DFT results

[DFT (PBE)] NaCl-type MgSe: calculated band gap = 1.82 eV [observed: MgSe (zincblende, F-43m): band gap = 4.0 eV]
[HSE06 hybrid DFT] tetragonal TlSe (I4/mcm): calculated band gap = 0.74 eV [observed: band gap = 0.74 eV (298 K)]
[TPSS] BaHF (F-43m, no. 216) (remark: doubtful): conduction-band effective mass = 1.55 m₀
[PBE+D3(BJ)] Hf2TiSnS8 (Cm, no. 8), (100) plane strained biaxially by -3%: calculated band gap = 0.35 eV
[r2SCAN meta-GGA] SrHfRu4Si4 (C2/m), +1.6% biaxial strain in the (010) plane: electronic DOS in a window of about ±0.2 eV centered on the Fermi energy = 0.458 states/eV per atom
[MACE-MPA-0 (machine-learned potential)] Cd2SSe (P3m1): average volume per atom = 28.2 Å^3/atom
[PET-OMat-S (machine-learned potential)] W2TeO9 (Cmmm, no. 65): average volume per atom = 15.4 Å^3/atom
[AM05] Mg14SnSb (Amm2, no. 38), (001) plane strained biaxially by +1.2%: electronic DOS in a window of about ±0.4 eV centered on the Fermi energy = 0.400 states/eV per atom
[DFT (PBEsol)] TiSi2O6 (C2): orientationally averaged effective hole mass (harmonic average) = 2.731 m₀
[DFT-LDA] rutile GeO2, -1% uniaxial strain parallel to [100]: average volume per atom = 9.0 Å^3/atom [observed: unstrained GeO2 (P42/mnm): volume = 9.23 Å³/atom (diffraction)]
[vdW-DF-C09] MgMn2O4 (Cmc21, no. 36): largest local spin magnetic moment μ_spin = 3.386 Bohr magnetons
[DFT (PBEsol)] ordered ScGa0.5Al0.5S3 (R3, no. 146), -1% uniaxial strain parallel to [0001]: a = 6.310 Å, unit-cell edge length c = 16.62 Å, crystallographic density Dx = 3.295 g/cm³, average nearest-neighbour interatomic distance = 2.407 Å, minimum distance from Ga to its nearest neighbors = 2.379 Å, longest Ga–neighbour distance in the first coordination sphere = 2.615 Å
[SevenNet-l3i5 (machine-learned potential)] Ca2ZrHfO6 (I4/m): enthalpy of formation = -3.26 eV per atom
[DFT (PBE)] SnPtS3Se, ultrathin sheet: calculated lowest direct bandgap = 1.610 eV
[DFT (PBEsol)] CsPbBr2I (Amm2, no. 38), +3% uniaxial strain parallel to [100]: a = 6.263 Å, length of lattice vector b = 11.68 Å, unit-cell edge length c = 12.19 Å, crystallographic density Dx = 4.670 g/cm³, average nearest-neighbour interatomic distance = 3.140 Å, minimum distance from I to its nearest neighbors = 3.118 Å
[GW (G0W0 from PBEsol)] NaCoO2 (P-3m1, no. 164): calculated band gap = 1.63 eV